Task: estimate the r2SCAN result for Cu2CoO4 (Fd-3m).
Answer: bulk modulus 193 GPa

Task: estimate the r2SCAN result for tetragonal V8N (P4_2/mnm).
Answer: bulk modulus 214 GPa

Task: estimate the r2SCAN result for NiTa2O6 (P42/mnm).
Answer: bulk modulus 210 GPa

Q: What does r2SCAN give for orthorhombic Ir2Y2Ge (Immm)?
A: The bulk modulus is 138 GPa.

Q: What does r2SCAN give for rhombohedral ZnSnB2O6 (R-3)?
A: The bulk modulus is 170 GPa.

Q: What does r2SCAN give for monoclinic NbZr5C6 (C2/m)?
A: The bulk modulus is 244 GPa.

Task: estimate the r2SCAN+rVV10 result for rhombohedral Bi8Se3 (R-3m).
Answer: bulk modulus 37 GPa

Task: estimate the r2SCAN+rVV10 result for rhombohedral BiScB2O6 (R-3).
Answer: bulk modulus 155 GPa

Q: What does PBEsol give for monoclinic Ga8Ni3Y3 (Cm)?
A: The bulk modulus is 98 GPa.

Q: What does r2SCAN give for γ2′-CdAu?
A: The bulk modulus is 104 GPa.

Task: estimate the r2SCAN result for C38-type AlMnGe.
Answer: bulk modulus 110 GPa

Task: estimate the r2SCAN result for orthorhombic NiCu2O3 (Pmmn).
Answer: bulk modulus 130 GPa

Task: estimate the r2SCAN+rVV10 result for rhombohedral Ni3Ti5 (R-3m).
Answer: bulk modulus 158 GPa

Task: estimate the r2SCAN result for tetragonal Co8Fe (I4/mmm).
Answer: bulk modulus 205 GPa

Q: What does r2SCAN give for monoclinic AlBi3Sb2O11 (Pc)?
A: The bulk modulus is 111 GPa.

Task: estimate the r2SCAN result for WC-type VN (P-6m2).
Answer: bulk modulus 358 GPa
In experiments on VN (Fm-3m), the bulk modulus is 268 GPa (single crystal, film, Voigt-Reuss-Hill average of measured single-crystal elastic constants).

Task: estimate the r2SCAN result for black ZnP2.
Answer: bulk modulus 76 GPa
Measurements on it find a bulk modulus of 64.5 GPa (single crystal, ultrasonic velocities).

Q: What does r2SCAN+U give for rhombohedral TiMnBa2O6 (R-3m)?
A: The bulk modulus is 140 GPa.

Task: estimate the r2SCAN result for monoclinic MgSbF5 (P2_1/c).
Answer: bulk modulus 48 GPa

Q: What does r2SCAN give for monoclinic Mg3K2H8 (C2/m)?
A: The bulk modulus is 28 GPa.

Task: estimate the r2SCAN result for tetragonal MgSrBaTeO6 (P4/nmm).
Answer: bulk modulus 130 GPa

Q: What does r2SCAN+U give for cubic Cr4Mn3LaO12 (Im-3)?
A: The bulk modulus is 218 GPa.

Task: estimate the r2SCAN+rVV10 result for zinc-blende InAs (F-43m).
Answer: bulk modulus 60 GPa
Measurements on it find a bulk modulus of 59.2 GPa (4-coordinated).

Task: estimate the r2SCAN result for Mn8Si2B3 (Pmmn).
Answer: bulk modulus 152 GPa